First-principles data

SevenNet-0 (machine-learned potential) run on NbW7 (space group P4/mmm), +3.6% uniaxial strain along [110] finished: volume = 16.5 Å³ per atom
MACE-MPA-0 (machine-learned potential) run on PbRuLaSi (space group #11) finished: volume = 22.7 Å³ per atom
vdW-DF run on KH2PO3S (space group #8), ε_biax = +1% in the (001) plane finished: volume = 15.2 Å³ per atom [lab value: unstrained KH2PO3S (Cm): volume 14.40 Å³/atom (293 K, diffraction)]
DFT-PBEsol run on NaCl3 (space group #166) finished: volume = 29.1 Å³ per atom
DFT (LDA) run on AuGaSe2 (space group P42/m) (remark: doubtful: it relaxed to a cell whose proportions differ from the given one's by over 8%) finished: volume = 26.8 Å³ per atom
DFT-PBEsol run on SnPb2SrTe3S (space group #6) finished: volume = 32.1 Å³ per atom
SevenNet-0 (machine-learned potential) run on BC2V6 (space group #148), ε_biax = -1% in the (0001) plane finished: volume = 11.0 Å³ per atom
vdW-DF run on CdPb5S3Te3 (space group #156) finished: volume = 32.2 Å³ per atom
SevenNet-l3i5 (machine-learned potential) run on Co3Ta (space group #166) finished: volume = 12.0 Å³ per atom [lab value: volume 12.21 Å³/atom (diffraction)]
PET-OMat-S+D3(BJ) (machine-learned potential) run on AuYOS (space group #67) finished: volume = 17.1 Å³ per atom
PET-MAD-S 1.6 (machine-learned potential) run on ZnO (space group #156), +1.2% uniaxial deformation along [11-20] finished: volume = 11.8 Å³ per atom [lab value: unstrained ZnO (P63mc): volume 11.80 Å³/atom (diffraction)]
HSEsol run on SrCF (space group #12) finished: volume = 17.2 Å³ per atom
BLYP run on CdRbCl2Br (space group #123) finished: volume = 33.2 Å³ per atom
r2SCAN+D3(BJ) run on SnS2 (space group #166) finished: volume = 23.0 Å³ per atom
SOGGA11 run on Co3Pt5 (space group Cmmm), spins alternating (100) planes finished: volume = 14.0 Å³ per atom
DFT-PBEsol run on Pb6STe5 (space group #12) finished: volume = 31.8 Å³ per atom